Calculated properties

TaPO5 (P4/nmm) / PW91 / volume 12 Å³/atom; vs lab value: TaPO5 (P21/c): volume = 14.08 Å³/atom (diffraction)
cadmium dichloride (R-3m), 2D sheet, 1 layer / PBE+D3 / electron affinity 4.1 eV
BaMgSi (P4/nmm), (100) slab, 4.6 Å film / rev-vdW-DF2 / electron affinity 2.0 eV
InAl2PAs2 (I-4m2), (100) slab, 10.1 Å film / HSE06@PBE / calculated smallest direct gap 1.802 eV
Ga4Sc2AlInO12 (P1) / PBEsol / density 5.107 g/cm³ / mean distance to the nearest neighbour 1.879 Å / lattice constant a 6.325 Å / lattice constant b 6.453 Å / lattice constant c 6.714 Å / mean distance from Al to its 4 nearest neighbours 1.775 Å
Nb2CN (Pmm2), neutral C_N center, 32-atom cell / PBEsol / mean outward shift of the defect site's first shell of neighbours 0.000 Å / largest shift of a host atom 0.011 Å
zinc-blende aluminium nitride, (110) slab, 6.2 Å film / revPBE+D3(BJ) / ionization energy 5.6 eV; vs lab value: AlN (P63mc): ionisation energy = 9.5 eV (air-exposed epitaxial film, unchanged after sputter and anneal, synchrotron ARUPS)
MgZnSe2 (P3m1) / PBE / static dielectric constant 9
zinc-blende indium monoantimonide, (110) slab, 11.4 Å film / LDA / mean distance to the nearest neighbour 2.787 Å / distance between the film's outermost nuclei 9.687 Å / shortest distance between two atoms 2.769 Å
ilmenite-type lithium metaniobate, Pb_Li center, 1 in 8 / PBEsol / calculated widest gap near the Fermi level 2.488 eV / calculated gap between filled and empty levels 0.141 eV; vs lab value: undoped LiNbO3 (R3c): band gap = 4.19 eV (ultraviolet reflectivity)
SnGe7C4 (Cm) / PBEsol / lattice constant a 13.38 Å / lattice constant b 3.476 Å / lattice constant c 8.572 Å / β of the conventional cell 106.1 °
Ge2TeS (P4/mmm) / PBE / highest zone-centre vibration of the computed cell 125.6 cm⁻¹
KRbHfCl6 (F-43m) / LDA (remark: doubtful: it includes the strain energy of another functional's geometry) / energy of mixing from Rb2HfCl6 and K2HfCl6 in the Fm-3m structure 0.532 meV/atom
KLiNb2O6 (C2) / HSE06 / calculated band gap 5.1 eV
MgSn3Zn2O6 (Pm) / mBJ / calculated widest gap near the Fermi level 1.941 eV / calculated gap between filled and empty levels 1.941 eV
SnSi3 (Pmn2_1) / r2SCAN / volume 23 Å³/atom